Computed values

According to PBEsol, C(N) (next to 2 Hf and 4 Ti) in TiHfN2 (space group Pmmm) (+0.5% (100) biaxial strain ({110} of the parent cubic lattice), 1 out of 16 replaced) has a lattice parameter a of 3.088 angstrom, a b lattice parameter of 3.111 angstrom, a unit cell dimension c of 4.389 angstrom, a doped-site bond distance d_avg, averaged over the 6 nearest neighbours of 2.165 angstrom and a change in average atomic volume of 0.216 %.
According to r2SCAN, barium iodide (BaI2) (space group P31m) has a lattice parameter a of 9.223 angstrom and a unit cell dimension c of 5.218 angstrom.
According to optB88-vdW, Ru3PbO8 (space group Cmmm) has a DOS near E_F (about ±0.4 eV) of 0.619 states/eV per atom.
According to PET-OMAD-S+D3(BJ) (machine-learned potential), Sn3Hf2S7Se3 (space group P3m1) has a second-order elastic constant C44 of 16.66 GPa.
At the LDA level, BiZn(001) surface (space group Pbca) (slab thickness = 8.2 Å) shows a surface energy γ of 0.29 J/m^2.
According to SevenNet-0 (machine-learned potential), C(N) (site 1 of 2) in β-silicon nitride (space group P63/m) (1 out of 16) has a substitution energy E_sub of 3.63 eV.
According to PBEsol, Sn2CuAu(11-20) surface (space group P-3m1) (slab thickness = 6.3 Å) has a ⟨d_NN⟩ of 2.648 angstrom, a height difference between the highest and lowest nuclei in the film of 4.214 angstrom and a shortest interatomic distance of 2.615 angstrom.
According to PBE+D3(BJ), the (11-20) surface of Cd2STe (space group P3m1) (4.3 Å film) (remark: doubtful: it includes the strain energy of another functional's geometry) has a surface energy γ of 0.34 J/m^2.
According to PW91, the (010) surface of Sc2TiSiO7 (space group Cm) (13.0 Å film) (remark: doubtful: it includes the strain energy of another functional's geometry) has a surface energy γ of 1.28 J/m^2.
At the PBE level, Pb substituting for Sn (site 2 of 2) in Cu5AuSn2 (space group Amm2) (25% Pb) shows a DOS near E_F (about ±0.4 eV) of 0.296 states/eV per atom.
According to SevenNet-0 (machine-learned potential), rock salt silver bromide (space group Fm-3m) has a cell volume per atom of 25.1 Å3/atom. Measurements on AgBr (Fm-3m) find a volume of 24.04 Å³/atom (diffraction).
At the rev-vdW-DF2 level, a two-dimensional (2D) nanosheet of CdI2-type iron(II) bromide (space group P-3m1) (2-layer stack) shows a work function Φ of 5.42 eV.
At the PET-OMat-S (machine-learned potential) level, VPb2YO6 (space group Amm2) shows a bulk modulus B of 56 GPa.
At the PBEsol level, GaBP2(11-20) surface (space group P3m1) (slab thickness = 7.0 Å) shows an electron affinity of 4.30 eV.
According to PBEsol+D3(BJ), Zn3S2Se(100) surface (space group Imm2) (slab thickness = 9.6 Å) has an ionization energy of 6.02 eV.
At the PBE level, VScC2(11-20) surface (space group R-3m) (slab thickness = 7.7 Å) shows a surface energy γ of 2.51 J/m^2.
At the HSE06 level, a sheet of As4Se3S3 shows a calculated E_gap of 2.87 eV.
According to LDA, the (100) surface of hafnium silicon selenide (HfSiSe) (space group P4/nmm) (slab thickness = 3.6 Å) has a calculated E_gap of 0.00 eV.
At the PBE level, neutral Vac(Ga) (site 2 of 2) in Al2GaN3 (space group Cm) (supercell size: 36 atoms, reference: pure elements) shows a formation enthalpy of 7.04 eV.
According to PBE, neutral Vac(W) in 2H-tungsten diselenide (simulation box of 24 atoms) (remark: doubtful: the moment doesn't fit the electron count, so bands are partly filled on this k-mesh) has a total magnetization of the cell of 0.761 Bohr magnetons and a maximum spin magnetic moment on a single atom of 0.158 Bohr magnetons.
According to optB88-vdW, PdAuSn8 (space group C222) (remark: doubtful: it includes the strain energy of another functional's geometry) has a formation energy of -0.15 eV atom⁻¹.
At the LDA level, the (001) surface of TiO2(B) (space group C2/m) (12.7 Å film) shows an electron affinity of 4.51 eV. In the lab, TiO2 (rutile, P42/mnm) shows an electron affinity of 4 eV (single crystal, vacuum-reduced n-type, derived using Au work function 4.9 eV, Au Schottky barrier height).
At the r2SCAN level, the (100) surface of gallium antimonide (GaSb) (space group I-4m2) (slab thickness = 16.6 Å) shows a work function Φ of 4.33 eV. When GaSb (F-43m) is measured, the work function is 4 eV (single crystal, (100) face, p-type).
At the HSE06@PBE level, a neutral Te vacancy (site 1 of 2) in KNaLi2Te2 (space group Pmma) (24-atom cell) shows a calculated maximum bandgap in the neighbourhood of the Fermi energy of 1.258 eV and a calculated E_LUMO − E_HOMO of 0.579 eV.